formula & space group & functional & remark & result & experiment \\
\hline
Mg$_3$SiGe$_2$N$_3$P$_3$ & P31m, #157 & PBEsol & - & average high-frequency dielectric constant 7.830; static refractive index n(0) averaged over directions 2.798 & - \\
Na2TaNbO6 & R3 & PBE & - & average high-frequency dielectric constant 3.820; static refractive index n(0) averaged over directions 1.954; double refraction (n$_e$ − n$_o$) -0.393 & - \\
MgPb2Br6 & P-31m & r2SCAN & - & average high-frequency dielectric constant 4.396; static refractive index n(0) averaged over directions 2.097 & - \\
zinc-blende BeS & F-43m & PBE & - & average high-frequency dielectric constant 5.261; static refractive index n(0) averaged over directions 2.294; double refraction (n$_e$ − n$_o$) 0.000 & - \\
Cs2H4AsPO8 & Pm & r²SCAN+D3(BJ) & - & average high-frequency dielectric constant 2.412; static refractive index n(0) averaged over directions 1.553 & - \\
InVO$_3$ & R-3, #148 & PBEsol & - & average high-frequency dielectric constant 3.505 & - \\
TiSi$_3$O$_8$ & Immm, #71 & PBEsol & - & average high-frequency dielectric constant 4.583; static refractive index n(0) averaged over directions 2.141 & - \\
YLuO$_3$ & R3c, #161 & PBEsol & - & average high-frequency dielectric constant 4.168; static refractive index n(0) averaged over directions 2.042; double refraction (n$_e$ − n$_o$) -0.054 & - \\
Hf$_3$Si$_3$N$_8$ & R3, #146 & r2SCAN & - & average high-frequency dielectric constant 6.072; static refractive index n(0) averaged over directions 2.464; double refraction (n$_e$ − n$_o$) -0.065 & - \\
K$_4$ZnP$_2$ & R-3m, #166 & PBE & doubtful & average high-frequency dielectric constant 4.682 & - \\
Bi$_2$SeS$_2$ & Pnma, #62 & PBEsol & doubtful & average high-frequency dielectric constant 16.79; static refractive index n(0) averaged over directions 4.098 & - \\
Sn5SiC6 & P31m & PBEsol & - & average high-frequency dielectric constant 9.310 & - \\
LiNbO3-type LiTaO$_3$ & - & PBEsol & - & average high-frequency dielectric constant 5.189; static refractive index n(0) averaged over directions 2.278; double refraction (n$_e$ − n$_o$) 0.033 & electronic permittivity 4.75 (single crystal, at 500 nm, along c, square of index near 500 nm, not long-wavelength limit), refractive index 2.176 (single crystal, n0), size of the birefringence 0.006 (single crystal, at 589 nm) \\
vacancy-ordered double perovskite Rb$_2$SnCl$_6$ & - & PBE & - & average high-frequency dielectric constant 2.897; static refractive index n(0) averaged over directions 1.702; double refraction (n$_e$ − n$_o$) 0.000 & refractive index 1.665 (powder, at 589 nm, grain immersion in white light) \\
cubic Rb$_2$S & - & PBE & - & average high-frequency dielectric constant 3.182; static refractive index n(0) averaged over directions 1.784; double refraction (n$_e$ − n$_o$) 0.000 & - \\
Ga2TeS & Pmn21 & PBE & doubtful & average high-frequency dielectric constant 9.337; static refractive index n(0) averaged over directions 3.056 & - \\
ScAlN2 & C2/m & PBE & - & average high-frequency dielectric constant 8.085; static refractive index n(0) averaged over directions 2.843 & - \\
zinc-blende ZnS & F-43m, #216 & PBEsol & - & average high-frequency dielectric constant 6.068; static refractive index n(0) averaged over directions 2.463; double refraction (n$_e$ − n$_o$) 0.000 & electronic permittivity 5.1 (cubic, 298 K), refractive index 2.36 (zincblende, single crystal, n0); ZnS (wurtzite, P63mc): size of the birefringence 0.02 \\
Y$_2$AlGaO$_6$ & R-3, #148 & PBEsol & - & average high-frequency dielectric constant 4.419; static refractive index n(0) averaged over directions 2.102; double refraction (n$_e$ − n$_o$) -0.069 & - \\
ordered Cs$_{0.25}$K$_{0.75}$Cl & Pm-3m, #221 & PBE & - & average high-frequency dielectric constant 2.309; static refractive index n(0) averaged over directions 1.520; double refraction (n$_e$ − n$_o$) 0.000 & - \\
ordered Si$_{0.5}$Ge$_{0.5}$C & P31m, #157 & PBEsol & doubtful & average high-frequency dielectric constant 9.549; static refractive index n(0) averaged over directions 3.090 & - \\
Zn3SeTe2 & F222 & PBE & doubtful & average high-frequency dielectric constant 8.732; static refractive index n(0) averaged over directions 2.955 & - \\
Y$_2$Ge$_2$O$_7$ & C2/m, #12 & PBEsol & - & average high-frequency dielectric constant 3.526; static refractive index n(0) averaged over directions 1.878 & Y2Ge2O7 (P41212): refractive index 1.84 \\
hexagonal perovskite CsMgCl$_3$ & - & PBE & - & average high-frequency dielectric constant 2.628 & - \\
AsP$_2$N$_5$ & Cm, #8 & PBEsol & - & average high-frequency dielectric constant 5.664; static refractive index n(0) averaged over directions 2.380 & - \\
ordered Al$_{1.5}$In$_{0.5}$O$_3$ & R3, #146 & PBE & - & average high-frequency dielectric constant 3.708; static refractive index n(0) averaged over directions 1.926; double refraction (n$_e$ − n$_o$) -0.026 & - \\
ScIn$_3$O$_6$ & R3, #146 & PBEsol & - & average high-frequency dielectric constant 4.833; static refractive index n(0) averaged over directions 2.198; double refraction (n$_e$ − n$_o$) -0.069 & - \\
MgSiO3 & C2/m & PBE & - & average high-frequency dielectric constant 3.189 & MgSiO3 (Pbca): electronic permittivity 2.69 (along b, 60 K, polarised infrared reflectance) \\
K2TeCl6 & Fm-3m & PBE & - & average high-frequency dielectric constant 3.180 & - \\
Sn2GeSiO8 & C2 & r2SCAN & - & average high-frequency dielectric constant 2.850; static refractive index n(0) averaged over directions 1.688 & - \\
Na$_3$LiC$_2$O$_6$ & Cm, #8 & PBE & - & average high-frequency dielectric constant 2.292; static refractive index n(0) averaged over directions 1.514 & - \\
BaSr$_3$F$_4$Cl$_4$ & I4mm, #107 & PBE & - & average high-frequency dielectric constant 2.882; static refractive index n(0) averaged over directions 1.698; double refraction (n$_e$ − n$_o$) -0.016 & - \\